trigonal TiNbAlC (space group P-3m1) | DFT (r2SCAN) | electronic density of states near the Fermi level (within about 0.2 eV) 0.288 states/eV per atom
tetragonal Hf2SnSiO8 (space group I-4m2), biaxial ε∥ = +4.5%, (100) plane | MACE-MPA-0+D3(BJ) (machine-learned potential) | mean atomic volume 12.8 Å^3/atom
Ga2Al2GeO8 (space group C2/m), +2% uniaxial strain along [001], other dimensions held | DFT (PBEsol) | average nearest-neighbor distance ⟨dNN⟩ 1.856 Å | d_min(Ga–first shell) 1.825 Å | longest Ga–neighbour distance in the first coordination sphere 1.887 Å
rhombohedral GeSi4 (space group R3m), +3% strain along [0001], no Poisson relaxation | DFT (PBEsol) | average nearest-neighbor distance ⟨dNN⟩ 2.386 Å | d_min(Si–first shell) 2.379 Å | longest Si–neighbour distance in the first coordination sphere 2.452 Å
macedonite (lead(II) titanate), biaxial ε∥ = +1.5%, (001) plane | DFT (PBEsol) | εzz (z normal to the (001) plane) -3.353 %
wurtzite boron monophosphide | DFT (r2SCAN) | mean atomic volume 11.6 Å^3/atom [observed: BP (F-43m): volume = 11.77 Å³/atom (diffraction)]
orthorhombic Hf4CN3 (space group Cmmm) | DFT (PBEsol) | mean atomic volume 11.6 Å^3/atom
W3Ge2Si4 (space group Cm), +2.25% biaxial strain in the (001) plane | DFT (r2SCAN) | length of lattice vector a 8.760 Å | lattice constant b 3.323 Å | c-axis lattice parameter 9.703 Å | ρ 10.33 g/cm^3 | average nearest-neighbor distance ⟨dNN⟩ 2.630 Å | d_min(Ge–first shell) 2.629 Å
tetragonal VMo4Si10 (space group I4/mmm) | SCAN | electronic density of states near the Fermi level (within about 0.4 eV) 0.187 states/eV per atom
tetragonal Gd4Mn3Ga8Sn8 (space group P4/mmm) | PBE+U | length of lattice vector a 6.387 Å | c-axis lattice parameter 12.16 Å
CuPt-ordered Ga2PAs (space group R3m), uniaxial strain ε = +2.4% along [0001] | DFT-LDA | calculated direct band gap 0.355 eV [observed: GaP0.5As0.5 (alloy, F-43m): smallest direct gap = 2.04 eV (polycrystal, 1e+17 carriers per cm³, 300 K, electroreflectance)]
tetragonal Sr2ZrHfO6 (space group I4/m), biaxial ε∥ = +3%, (110) plane | DFT (PBEsol) | mean atomic volume 14.2 Å^3/atom
tetragonal Ba3SnTi2O9 (space group P4/mmm) | CHGNet 0.3.0 (machine-learned potential) | mean atomic volume 13.7 Å^3/atom
hexagonal In2SeS (space group P-6m2) | PBE+D3(BJ) | incompressibility 29 GPa
trigonal GaAlAs2 (space group P3m1) | DFT (PBEsol) | mean atomic volume 22.8 Å^3/atom
orthorhombic Ni3Cu (space group Pmmm) | DFT (PBE) | electronic density of states near the Fermi level (within about 0.2 eV) 1.440 states/eV per atom | ⟨vF⟩ 1.959 10⁵ m/s | spin polarisation of the electronic states near the Fermi level -74.25 % | maximum atom-resolved spin moment 0.628 Bohr magnetons
orthorhombic NbWO4 (space group Cmmm), under biaxial strain of +3.6% in the (001) plane, other dimensions fixed | DFT (PBEsol) | electronic density of states near the Fermi level (within about 0.2 eV) 0.516 states/eV per atom | strain energy per atom 56.16 meV atom⁻¹ | mean in-plane stress σ∥ (positive = tensile) 20.61 GPa
monoclinic hafnium zirconate (space group Pc), biaxial ε∥ = -1.5%, (100) plane | DFT (PBE) | length of lattice vector a 5.224 Å | lattice constant b 5.138 Å | c-axis lattice parameter 5.272 Å | ρ 7.946 g/cm^3 | average nearest-neighbor distance ⟨dNN⟩ 2.078 Å | d_min(O–first shell) 2.043 Å
tetragonal Cs2AuGaI6 (space group P4/mmm) | DFT (r2SCAN) | mean atomic volume 39.5 Å^3/atom
trigonal Mn3PtRu2Sb3 (space group P3m1) | DFT (PBEsol) | ΔHf -0.04 eV/atom
4H-CdI2 (space group P63mc) | LDA (VWN) (remark: doubtful: it includes the strain energy of another functional's geometry) | energy relative to the R-3m phase -0.03 meV atom⁻¹
Cu3Au-type La3In (space group Pm-3m) | DFT (PBEsol) | Voigt-Reuss-Hill Poisson ratio ν_VRH 0.288 | longitudinal sound speed in the polycrystalline material 3.158 km s⁻¹ | shear sound speed (polycrystalline) 1.723 km s⁻¹ | Debye temperature ΘD from the average sound velocity 182.9 K
cubic NiAgCuAl (space group F-43m) | MS2 | ΔHf -0.13 eV/atom
hexagonal BaAu5 (space group P6/mmm) | DFT (PBE) | electronic density of states near the Fermi level (within about 0.2 eV) 0.491 states/eV per atom
tetragonal Fe2CoNi (space group P4/mmm), biaxial ε∥ = +1%, (001) plane | DFT (PBE) | total magnetic moment per atom 2.01 Bohr magnetons per atom
trigonal SnC5 (space group P3m1) | PET-MAD-S 1.6 (machine-learned potential) | mean atomic volume 9.0 Å^3/atom
trigonal PdAu3In (space group P3m1) | DFT (PBE) | electronic density of states near the Fermi level (within about 0.2 eV) 0.357 states/eV per atom
hexagonal aluminium diboride (space group P6/mmm), biaxial ε∥ = +0.75%, (10-10) plane | WC | mean atomic volume 8.8 Å^3/atom
monoclinic Ba4Cr3SnO12 (space group C2/m) | PBE+U | maximum atom-resolved spin moment 2.150 Bohr magnetons
HfSiO4 (space group Cmmm) | PBEsol+U | calculated band-gap energy 1.85 eV [observed: HfSiO4 (amorphous): band gap = 6.0 eV]
EuGe2-type barium silicide | WC (remark: without LO-TO splitting) | top zone-centre optical mode 406 cm^-1 [observed: BaSi2 (orthorhombic, Pnma): highest zone-centre phonon = 486 cm⁻¹ (film, Raman microscopy)]
MgCdSc4O8 (space group F-43m) | r2SCAN+rVV10 | calculated band-gap energy 4.21 eV